CuS (P42/mmc) (+3% biaxial strain in the (001) plane) was studied in revPBE, where its volume equals 19.9 Å³ per atom. In experiments on unstrained CuS (P63/mmc), the volume is 17.01 Å³/atom (diffraction).
Within MACE-MPA-0 (machine-learned potential), Co3 Ni2 Si10 (C2/m) ((001) plane strained biaxially by -2.4%) is found to have an energy relative to the unstrained cell of 11.95 meV/atom and a mean in-plane stress, positive in tension of -6.193 GPa.
6H-PbI2 (P3m1) was studied in r2SCAN+rVV10, where its shear modulus (Hill average) equals 6.84 GPa, its Young's modulus (Hill average) equals 17.67 GPa, its elastic constant C11 equals 26.27 GPa, its elastic constant C12 equals 10.49 GPa and its elastic constant C13 equals 9.12 GPa. Measurements on PbI2 (CdI2 type, P-3m1) find a shear modulus of 6.59 GPa (298 K, Hill average from single-crystal constants, Brillouin scattering).
AlGaSb2 (P3m1) was studied in optB88-vdW (remark: doubtful: the gap is so narrow that the bands may be crossed or inverted), where its calculated band gap equals 0.02 eV.
Ga4 Na9 (Cmcm) (ε_biax = +3% in the (001) plane, all other strains zero) was studied in DFT-r2SCAN, where its energy relative to the unstrained cell equals 6.527 meV/atom and its mean in-plane stress, positive in tension equals 1.270 GPa.
Cd1 Te2 Zn1 (R3m) ((0001) plane strained biaxially by -1.5%) was studied in bond-order (force field), where its energy relative to the unstrained cell equals 2.768 meV/atom and its mean in-plane stress, positive in tension equals -1.037 GPa.
Within DFT-PBEsol, Pb2FeBiO6 (P4/mmm) (on the lattice of Pb2FeNbO6) is found to have a density of states within about 0.2 eV of the Fermi level of 0.347 states/eV per atom, a spin polarisation near the Fermi level of -59.55 % and a largest spin moment on one atom of 2.862 μB.
Within SCAN, fluorite TiO2 is found to have a volume of 9.2 Å³ per atom. Experiment gives TiO2 (P42/mnm) a volume of 10.41 Å³/atom (diffraction).
Mn1 O4 Sr2 (I4/mmm) (ε_biax = +1.6% in the (001) plane, all other strains zero) was studied in DFT-PBE (remark: doubtful), where its mean electron effective mass equals 0.37 electron masses.
Pt1 S4 Sn1 (P-3m1) ((0001) plane strained biaxially by -1%) was studied in GW (G₀W₀@PBE), where its calculated smallest direct gap equals 2.066 eV.
Within DFT-r2SCAN, C1 Ge7 Si8 (C2) ((001) plane strained biaxially by +0.75%) is found to have a volume of 19.7 Å³ per atom.
Within LAK, AlB2-type CaSi2 (P6/mmm) is found to have a volume of 20.2 Å³ per atom. When CaSi2 (P-3m1) is measured, the volume is 22.25 Å³/atom (diffraction).